First-principles data

optB88-vdW run on AuLa2Si (#47) finished: density of states within about 0.2 eV of the Fermi level = 0.733 states/eV per atom, mean Fermi velocity = 3.561 10⁵ m/s
DFT-PBEsol run on Heusler Ru2VSi (remark: not the ground state) finished: net moment = 0.21 μB/atom
DFT (LDA) run on B19 AuTi, +0.5% (001) biaxial strain finished: net moment = 0.23 μB/atom
DFT-r2SCAN run on Ti2Hf (#189) finished: density = 7.975 g/cm³, mean distance to the nearest neighbour = 2.919 Å, lattice constant a = 5.275 Å, lattice constant c = 4.739 Å, mean distance from the Ti site to its 12 nearest neighbours = 2.993 Å
DFT-HSE06 run on Nb2Ta2CN (#156) finished: calculated band gap = 0.00 eV
PET-OMat-S (machine-learned potential) run on Cd2Si2P3Sb (C2) finished: shear modulus (Hill average) = 33.52 GPa, Young's modulus (Hill average) = 85.52 GPa, Poisson's ratio (Hill average) = 0.276, longitudinal speed of sound in a polycrystal = 4.998 km/s, transverse speed of sound in a polycrystal = 2.783 km/s, elastic Debye temperature = 320.9 K
DFT-r2SCAN run on Ti2CAs (#166) finished: phonon-limited resistivity at 300 K = 42.5 μΩ cm
DFT-HSE06 run on LiKTe (#187) finished: calculated smallest direct gap = 2.973 eV
DFT-r2SCAN run on Mg2BaO3 (#71), 8 GPa finished: longest distance from Mg to its first shell of neighbours = 2.062 Å, change in volume = -5.766 %
DFT-r2SCAN run on CdCaO2 (#166) finished: energy of formation = -2.25 eV/atom
PET-OMat-S (machine-learned potential) run on LaCa2S3 (#164) finished: energy of formation = -2.13 eV/atom
PET-OMat-S (machine-learned potential) run on Ni2MgP2 (#139) finished: elastic constant C44 = 39.89 GPa, Poisson's ratio (Hill average) = 0.362, longitudinal speed of sound in a polycrystal = 6.120 km/s, transverse speed of sound in a polycrystal = 2.845 km/s, elastic Debye temperature = 401.6 K
optB88-vdW run on AsP5 (#8) finished: volume = 21.0 Å³/atom
TM run on NaCl-type hafnium(IV) carbide finished: energy of formation = -1.08 eV/atom; vs observed: formation enthalpy = -209.6 kJ/mol, or -1.086 eV/atom
SevenNet-0 (machine-learned potential) run on LuNbS4 (C2/c) (remark: without LO-TO splitting) finished: top optical phonon = 426 cm-1
PET-OMAD-S (machine-learned potential) run on Al2GaP2As (#119), +4.5% (001) biaxial strain finished: energy relative to the unstrained cell = 27.38 meV/atom, mean in-plane stress, positive in tension = 4.464 GPa
rev-vdW-DF2 run on Ru3CN2 (#38) finished: density of states within about 0.2 eV of the Fermi level = 0.711 states/eV per atom
DFT-r2SCAN run on Ni5Ti (#65) finished: volume = 11.1 Å³/atom
GLLB-SC run on Sr3NF3 (#11) finished: mean electron mass = 0.49 m_e
DFT-r2SCAN run on CuLuSe2 (#12) finished: energy of formation = -1.37 eV/atom
DFT-HSE06 run on InBSb2 (#25) (remark: doubtful) finished: mean Fermi velocity = 11.30 10⁵ m/s
DFT-r2SCAN run on Ga5BSb6 (Pmm2) finished: volume = 26.8 Å³/atom
DFT-r2SCAN run on magnesium germanium nitride (#122), (110)-plane biaxial strain: -3.6%, cell clamped out of plane finished: calculated smallest direct gap = 3.653 eV; vs observed: MgGeN2 (Pna21): band gap = 4.28 eV (film, optical transmittance)
DFT-HSE06 run on PdNiSn4 (P4/mmm) (remark: without LO-TO splitting) finished: top optical phonon = 175 cm-1
DFT-HSE06 run on Ag2CdGeS4 (I-42m) finished: calculated band gap = 1.67 eV; vs observed: Ag2CdGeS4 (orthorhombic): band gap = 2.32 eV
DFT-HSE06 run on Sr2ZnAsBi (#36) finished: calculated band gap = 0.61 eV
AM05 run on CdZn2STe2 (I-4m2) finished: hole mass (harmonic mean over directions) = 0.185 m_e
DFT-r2SCAN run on InGa2Y3N6 (#12) finished: calculated band gap = 0.57 eV
DFT-r2SCAN run on CuLiTi4 (#65) finished: energy of formation = 0.04 eV/atom
DFT-PBEsol run on ordered WSi0.25Ge1.75 (#44) finished: bulk modulus = 196 GPa
rVV10 run on GaInTe3 (#11) finished: volume = 34.7 Å³/atom
DFT-PBEsol run on VSc2C2 (#15) finished: phonon-limited resistivity at 300 K = 37.3 μΩ cm